compound & space group & case & experiment & theory & result \\
\hline
Ca2HgO3 & P-3m1 & - & - & MACE-MPA-0 (machine-learned potential) & E$_{form}$ -2.17 eV per atom \\
uranium digermanide & Cmmm, #65 & - & - & LDA & mean atomic volume 18.7 Å3/atom \\
RuN3O3Br & P63mc & on the lattice of FeN3O3Br & - & HISS & calculated minimum direct band gap 2.509 eV \\
HfRhGe & Pnma & - & - & PBEsol+DMFT & max. long-lived d moment (PM state) 0.041 Bohr magnetons; maximum equal-time d-shell moment 1.216 Bohr magnetons; m*/m$_{band}$ 1.047 \\
AsS$_2$ & C2/m, #12 & -1% [010] uniaxial strain & - & HSE06+D3 & calculated minimum direct band gap 2.190 eV; harmonic average of the effective mass of holes over crystal directions 0.391 mₑ; E$_{strained}$ − E$_{unstrained}$ 0.643 meV per atom; uniaxial stress (tension positive) -0.851 GPa \\
SiCl$_3$ & R$\bar{3}$, #148 & - & - & rev-vdW-DF2 & B$_0$ 8 GPa \\
B2 PdAl & Pm-3m & - & - & HSE06 & mean atomic volume 14.2 Å3/atom \\
C$_6$H$_{16}$O$_{14}$ & P$\bar{1}$, #2 & 2 GPa & - & r²SCAN+D3(BJ) & average electron effective mass 0.67 mₑ \\
KTaO3 & Pm-3m & started as P4mm & smallest direct gap 4.35 eV (single crystal, spectroscopic ellipsometry) & TASK & calculated minimum direct band gap 3.823 eV \\
Ni$_5$Ir & C2/m, #12 & uniaxially strained by +1.6% along [001], zero transverse strain & - & PBEsol & D(E) averaged from about 0.2 eV below to about 0.2 eV above E$_F$ 1.737 states/eV per atom; spin polarization near E$_F$ -34.69 %; largest single-site spin moment (m$_{max}$) 0.610 Bohr magnetons; E$_{strained}$ − E$_{unstrained}$ 3.318 meV per atom; uniaxial stress (tension positive) 6.122 GPa \\
ordered Mg$_{0.25}$Hg$_{0.75}$Se & C2/m, #12 & - & - & HSE06 & calculated minimum direct band gap 1.240 eV \\
CuFeHf$_2$ & P4/mmm, #123 & - & - & r2SCAN & lattice parameter along the a axis 3.120 angstrom; lattice parameter c 6.563 angstrom; density 12.38 g/cm^3; avg. NN distance r$_{NN}$ 2.731 angstrom \\